Simulation summary

Formula & Symmetry & System & measured & Method & Remark & Result \\
\hline
orthorhombic Ge1 O3 Zr1 & Amm2, No. 38 & - & - & DFT (LDA) & - & volume 13.6 Å³/atom \\
trigonal Al1 Ga1 In1 Sb3 & P3m1, No. 156 & +1.5% (0001) biaxial strain & - & AM05 & - & volume 31.6 Å³/atom \\
cubic perovskite potassium nickel trifluoride & - & - & - & RPBE & doubtful & lowest optical phonon at the zone centre (negative if imaginary) 135.8 cm⁻¹ \\
tetragonal Ca1 In2 Sn1 & P4/mmm, No. 123 & using the CaSnPb$_2$ cell parameters & - & DFT-r2SCAN & doubtful & mean Fermi velocity 7.221 10⁵ m/s \\
monoclinic Hf1 S2 Se2 Sn1 & P2/m, No. 10 & +1% (100) biaxial strain & - & DFT (LDA) & doubtful: it includes the strain energy of another functional's geometry & energy relative to the unstrained cell 5.634 meV/atom \\
Au4AgPdSn2 & R3m & - & - & PET-OMat-S (machine-learned potential) & without LO-TO splitting & top optical phonon 127 cm-1 \\
BaFCl & F-43m & at 4 GPa & BaFCl (P4/nmm) at ambient pressure: volume = 23.25 Å³/atom (diffraction) & SevenNet-0+D3(BJ) (machine-learned potential) & - & volume 24.4 Å³/atom \\
orthorhombic Fe1 Ni2 Pt1 & Pmmm, No. 47 & -0.8% (001) biaxial strain & - & MACE-MPA-0 (machine-learned potential) & - & volume 12.4 Å³/atom \\